With DFT-LDA, we obtain for InAl3Sb4 [Pmm2] (-1.6% uniaxial strain along [100]) a volume per atom of 30 Å^3/atom.
Calculations on Ga3AsSb2 [P-4m2] with PET-OMAD-S (machine-learned potential) yield a formation energy of -0.2 eV/atom.
Calculations on AlB$_{2}$N$_{2}$P [I$\bar{4}$m2, #119] with DFT (PBEsol) yield an electron effective mass m* of 0.33 m₀.
Calculations on Na3LiSe2 [P-4m2] with r2SCAN meta-GGA yield a formation energy of -1.3 eV/atom.
With MACE-MPA-0 (machine-learned potential), we obtain for layered antiperovskite Li$_{7}$O$_{2}$Br$_{3}$ a formation energy of -1.8 eV/atom.
Calculations on Tl2AgIrCl6 [P-3m1] with DFT-LDA yield an electron effective mass m* of 1.01 m₀.
Calculations on Co2Ni2GeTi [P4mm] with DFT (PBEsol) yield a formation energy of -0.2 eV/atom.
Calculations on LiNi$_{2}$IO$_{6}$ [R3, #146] with CAM-B3LYP yield a Debye temperature (elastic) of 502.1 K.
With DFT (PBEsol), we obtain for SrMg3S4 [Cmmm] a lowest zone-centre optic mode frequency (negative when imaginary) of 99.34 cm^-1, an ε$_{∞}$ (isotropic average) of 5.613 and a long-wavelength index of refraction (isotropic average) of 2.369.
With DD-r2SCANH, we obtain for GaAlTeS [P3m1] (-1.6% biaxial strain in the (0001) plane) a calculated minimum vertical band gap of 1.952 eV.
With r2SCAN meta-GGA, we obtain for Cd2AlPN4 [Pmn21] an ε$_{∞}$ (isotropic average) of 5.402 and a long-wavelength index of refraction (isotropic average) of 2.324.
With SCAN+rVV10, we obtain for 1T-titanium ditelluride [P$\bar{3}$m1, #164] a volume per atom of 27 Å^3/atom. In experiments on TiTe2 (P-3m1), the volume is 26.76 Å³/atom (diffraction).